Calculated properties

| Compound | Space group | System | Functional | V/N [Å³/atom] | experiment |
|---|---|---|---|---|---|
| Y3HfPt4PbBi3 | No. 111 | - | r2SCAN | 24.4 | - |
| SnMoN | No. 147 | - | r2SCAN+rVV10 | 19.1 | - |
| Ge3O5 | No. 14 | - | r2SCAN | 10.9 | - |
| AgHfVO5 | No. 33 | non-spin-polarized | r2SCAN+U | 15.9 | - |
| Zr2Mo2Si | No. 12 | - | r2SCAN | 17.8 | - |
| Ag2GaAlO4 | No. 12 | - | r2SCAN | 11.5 | - |
| Ba2Mg3O5 | Pmmn | - | r2SCAN | 14.0 | - |
| alpha-PbO2-type SnO2 | Pbcn | no spin | r2SCAN+U+rVV10 | 11.8 | SnO2 (P42/mnm): volume = 11.92 Å³/atom (diffraction) |
| Mn3P2 | C2/m | - | r2SCAN+rVV10 | 13.3 | - |
| BaWF8 | P42/mbc | - | r2SCAN | 13.1 | - |
| CaIr2O5 | Pbam | - | r2SCAN | 11.3 | - |
| Bi3GaTe6 | No. 157 | - | r2SCAN+rVV10 | 34.5 | - |
| Au2Sn2O3 | P4/nmm | - | r2SCAN+rVV10 | 14.0 | - |
| B2As | Fddd | - | r2SCAN+rVV10 | 12.8 | - |
| Ca4HfAs4 | No. 15 | - | r2SCAN+rVV10 | 23.6 | - |
| Ti2MnNiSi2 | No. 31 | - | r2SCAN+rVV10 | 13.4 | - |